{"compound": "Zn2GeSiN4", "space_group": "Pc", "system": "-2.4% uniaxial strain along [001]", "method": "PET-MAD-S 1.6 (machine-learned potential)", "strain energy per atom [meV/atom]": 5.852, "uniaxial normal stress (compression negative) [GPa]": -7.113}
{"compound": "GeSb₂S₂Te₂", "space_group": "Imm2", "method": "r2SCAN", "calculated band gap [eV]": 0.00}
{"compound": "PtSeTe", "space_group": "P3m1", "method": "r2SCAN+rVV10", "Debye temperature from elastic constants [K]": 218.4}
{"compound": "anatase-type SnO2", "space_group": "I41/amd", "system": "-1% uniaxial strain along [110]", "method": "PBEsol", "average volume per atom [Å^3/atom]": 13.8, "measured": "unstrained SnO2 (P42/mnm): volume = 11.91 Å³/atom (diffraction)"}
{"compound": "Hg₃Bi", "space_group": "Fm-3m", "method": "PBE", "remark": "doubtful", "density of states within about 0.2 eV of the Fermi energy [states/eV per atom]": 0.522}
{"compound": "Au₃Ag₂In₂Sb₃", "space_group": "C2/m", "method": "PBE", "density of states within about 0.2 eV of the Fermi energy [states/eV per atom]": 0.370}
{"compound": "GaAl₄As₅", "space_group": "Cm", "system": "uniaxial [001] strain of -2%", "method": "mBJ", "hole effective mass (harmonic mean over directions) [m_e]": 0.300}
{"compound": "PtPb₂", "space_group": "P-3m1", "method": "PBE+D3(BJ)", "ρ [g/cm^3]": 13.07, "mean distance to the closest neighbouring atom [Å]": 2.796, "lattice constant a [Å]": 3.835, "unit-cell edge length c [Å]": 6.077, "⟨d⟩ from the Pb site to its 3 NNs [Å]": 2.796}
{"compound": "GaAlBi₂", "space_group": "P3m1", "system": "uniaxial [0001] strain of -0.8%", "method": "PBEsol", "average strain perpendicular to the loading direction [%]": 0.174}
{"compound": "Ge₂MoCrTe₆", "system": "2D sheet, +2% in-plane uniaxial strain perpendicular to the shortest lattice vector", "method": "rVV10", "largest local magnetic moment (spin contribution) [μB]": 3.155}
{"compound": "YScAlN₃", "space_group": "P3m1", "method": "PBE", "remark": "without LO-TO splitting", "top zone-centre optical mode [cm^-1]": 649}
{"compound": "Sc₂O₃", "space_group": "R-3c", "system": "lattice fixed to that of In₂O₃", "method": "PBEsol", "mean distance to the closest neighbouring atom [Å]": 2.140, "⟨d⟩ from the Sc site to its 6 NNs [Å]": 2.193}